First-principles data

Calculations on LuNbO4 (Cmcm) with r²SCAN yield a V/N of 15.6 A^3/atom.

Calculations on Au4GeBi2S (I4/mmm) with HSE yield a mean density of states in a window of roughly ±0.2 eV centred on EF of 0.325 states/eV per atom.

Calculations on Ta2Nb4MoW5 (Cm) with r²SCAN yield an average bond length from Mo to its 8 closest atoms of 2.785 Å and an average bond length from W to its 8 closest atoms of 2.793 Å.

Calculations on CaPb2Cl6 (C2/m) with rVV10 yield a CBM effective mass of 0.65 m₀.

With HSE06+D3(BJ), we obtain for ordered In0.5Ga0.5Te (P3m1) ((0001) in-plane biaxial strain of +2.4%, no out-of-plane cell relaxation) a calculated direct gap Eg,dir of 0.496 eV, a strain energy Es of 9.895 meV/atom and an average of the two in-plane principal stresses (tension taken as positive) of 2.023 GPa.

With HSE, we obtain for CuPt4 (I4/m) (+1.6% equibiaxial strain in (001)) a min. optical phonon freq. at Γ (imag. as negative) of 104.4 1/cm.

With rVV10, we obtain for SnS (P21/m) a V/N of 25.6 A^3/atom. When SnS (Pnma) is measured, the volume is 24.19 Å³/atom (diffraction).

Calculations on MgBi2O6 (P42/mnm) with HSE yield a V/N of 12.6 A^3/atom.

With HSE, we obtain for zinc-blende HgSe (F-43m) (-1% biaxial strain in the (110) plane) a calculated band gap of 0.00 eV. When unstrained HgSe (F-43m) is measured, the band gap is 0.0 eV (zero-gap material).

Calculations on TaMoIrPt (Pmmm) with r²SCAN+SOC yield a V/N of 15.4 A^3/atom.

Calculations on ScNiCuZn (F-43m) with r²SCAN yield a heat of formation of -0.32 eV/atom.

Calculations on YAlO3 (Imma) (-3% uniaxial strain along [100], other dimensions held) with HSE yield a calculated band gap of 6.00 eV.

Calculations on Cd5ZnS4Te2 (Cm) with HSE yield a ρ_calc of 5.078 g/cm^3, an average nearest-neighbor distance of 2.538 Å, a cell parameter a of 15.76 Å, a lattice constant b of 4.277 Å, a c-axis length of 10.17 Å and a conventional-cell β of 105.2 deg.

Calculations on Ti2GaN (R-3m) (P = 5 GPa) with GGA-PBEsol yield a V/N of 12.3 A^3/atom.

Calculations on AuRhO2 (P63/mmc) with HSE yield a CBM effective mass of 0.57 m₀.

Calculations on ordered Cd0.6Hg0.4S (R3m) with GGA-PBEsol (remark: without LO-TO splitting) yield a highest-frequency Γ mode without LO–TO splitting of 292 1/cm.

With MS0, we obtain for Au (Fm-3m) (+1.5% [111] uniaxial strain, lateral dimensions fixed) an in-plane ρ0 × λ (⊥ c) of 8.281 10⁻¹⁶ Ω m², a product of resistivity and electron mean free path along the c direction of 8.483 10⁻¹⁶ Ω m², a strain energy Es of 2.499 meV/atom and a uniaxial tensile stress (negative in compression) of 2.884 GPa.

Calculations on TaCo (Pm-3m) with optB86b-vdW (remark: not the ground state) yield a mean density of states in a window of roughly ±0.2 eV centred on EF of 1.129 states/eV per atom, a Fermi-surface average of vF of 2.632 10⁵ m/s, a degree of spin polarisation around EF of -7.69 % and a largest local magnetic moment (spin contribution) of 1.359 μ_B.

With GGA-PBEsol, we obtain for Al3As2Sb (P63mc) a min. optical phonon freq. at Γ (imag. as negative) of 34.64 1/cm.

With r²SCAN, we obtain for Sr2Ni2Si5Ge (Amm2) a mean density of states in a window of roughly ±0.4 eV centred on EF of 0.297 states/eV per atom, a max. Γ phonon freq. (computed cell) of 346.0 1/cm and a mixing enthalpy with respect to I4mm SrNiSi3 and I4mm SrNiGe3 of 1.544 meV/atom.

Calculations on Cd6S4SeTe (P3m1) with r²SCAN yield a V/N of 27.5 A^3/atom.

Calculations on MgCd5Te6 (R3) with r²SCAN yield a cell parameter a of 8.004 Å, a c-axis length of 22.73 Å, a ρ_calc of 5.341 g/cm^3 and an average nearest-neighbor distance of 2.823 Å.

Calculations on YInSiGeO7 (P1) with r²SCAN (remark: doubtful) yield a hole effective mass (harmonic mean over directions) of 1.995 m₀.

Calculations on NaMgBi (R-3m) with r²SCAN yield a ρ_calc of 4.749 g/cm^3, an average nearest-neighbor distance of 3.013 Å, a cell parameter a of 4.938 Å, a c-axis length of 25.46 Å and a mean distance between the bismuth site and the 8 closest atoms of 3.082 Å.

Calculations on RaB2H6 (R3m) with N12 yield a hole effective mass (harmonic mean over directions) of 1.303 m₀.

With optB88-vdW, we obtain for MgScCu2 (P63/mmc) (remark: doubtful: it includes the strain energy of another functional's geometry) a heat of formation of -0.22 eV/atom.

With HSE, we obtain for CuGaS2 (I-42d) (at the lattice parameters of CuInS2) a calculated direct gap Eg,dir of 1.556 eV. When unstrained CuGaS2 (chalcopyrite, I-42d) is measured, the band gap is 2.4 eV (300 K).

With PET-MAD-S 1.6 (machine-learned potential), we obtain for BaW2Se6 (C2/m) a min. optical phonon freq. at Γ (imag. as negative) of 28.83 1/cm.

Calculations on Ca3GaN (Pm-3m) with vdW-DF3-opt1 yield a calculated band gap of 0.00 eV.

Calculations on NiCo2SiGe (P-6m2) (at 3 GPa) with r²SCAN yield a mean density of states in a window of roughly ±0.2 eV centred on EF of 0.848 states/eV per atom, a free-carrier plasma energy averaged over all directions of 4.184 eV, an intraband plasma frequency ωp (E ∥ ab) of 4.561 eV, a c-axis Drude plasma frequency of 3.302 eV, a ρ × λ (directional average) of 10.85 10⁻¹⁶ Ω m² and an in-plane ρ0 × λ (⊥ c) of 9.534 10⁻¹⁶ Ω m².

With HSE, we obtain for SrPdH6 (R-3m) (-2.25% [0001] uniaxial strain, lateral dimensions fixed) a calculated band gap of 2.70 eV.

With r²SCAN, we obtain for NaLaLiInCl6 (R3) an average ε∞ of 3.069, an orientationally averaged refractive index in the long-wavelength limit of 1.752 and a birefringence (ne − no) of -0.046.